Calculated properties

formula & symmetry & case & functional & remark & result & expt. \\
\hline
Ir$_9$Ta$_2$Zr & P4/mmm, no. 123 & neutral Ir vacancy (VIr) (site 4 of 4), 24-atom supercell, referenced to the pure elements & HSE06 & doubtful: it includes the strain energy of another functional's geometry & formation energy E$_f$ 3.81 eV & - \\
Pd9Au2Zn & P4/mmm & neutral Pd-on-Au antisite, 24-atom cell & r2SCAN & - & mean outward relaxation of the nearest neighbours around the defect -0.013 Å; maximum change in position of a host atom 0.021 Å & - \\
Sn$_5$Si$_7$ & Pmm2, no. 25 & Sb substituting for Si (SbSi) (site 3 of 7), 1 in every 14 substituted & r2SCAN & - & calculated electronic gap between occupied and empty levels 0.000 eV & - \\
SnGe$_2$ & Pmm2, no. 25 & In substituting for Sn (InSn) (site 2 of 4), 1 in every 8 substituted & PBEsol & - & ΔE$_{sub}$ 0.15 eV & - \\
Ga$_7$P$_2$As$_2$Sb$_3$ & Cm, no. 8 & - & r2SCAN+D4 & - & calculated electronic gap between occupied and empty levels 0.000 eV & - \\
Ni$_2$IrRu$_4$ & P3m1, no. 156 & - & AM05 & - & D(E) averaged from about 0.4 eV below to about 0.4 eV above E$_F$ 1.161 states/eV per atom & - \\
GdRbTe$_4$ & P4/nbm, no. 125 & (100) facet, 13.5 Å thick film & HSE06 & - & electron affinity (EA) 3.45 eV & - \\
NbTi$_2$CN$_2$ & I4/mmm, no. 139 & (110) facet, 8.6 Å thick film & HSE12 & - & work function 2.93 eV & - \\
AlV$_7$ & R-3m, no. 166 & Si substituting for Al (Si$_\text{Al}$), 1 in every 4 substituted & PBEsol & - & ΔE$_{sub}$ -0.91 eV & - \\
AlZn$_2$AgLa$_4$ & R-3m, no. 166 & (10-10) facet, 4.6 Å thick film & r2SCAN & - & surface energy per unit area 0.92 J m⁻² & - \\
ScVO4 & Cmcm & Hf substituting for V, 1 in 6 & HSE06 & - & calculated largest gap near E$_F$ 3.534 eV; calculated electronic gap between occupied and empty levels 0.493 eV; total spin magnetic moment of the cell 1 Bohr magnetons; maximum site-projected spin moment 0.394 Bohr magnetons & undoped ScVO4 (I41/amd): optical gap 3.49 eV (77 K, lowest band of the luminescence excitation spectrum) \\
rutile titanium dioxide & P4$_2$/mnm, no. 136 & - & HSE06 & - & directional harmonic mean hole mass ⟨1/m$_h$*⟩⁻¹ 2.658 m0 & TiO2 (anatase, I41/amd): hole mass 0.8 m_e (298 K) \\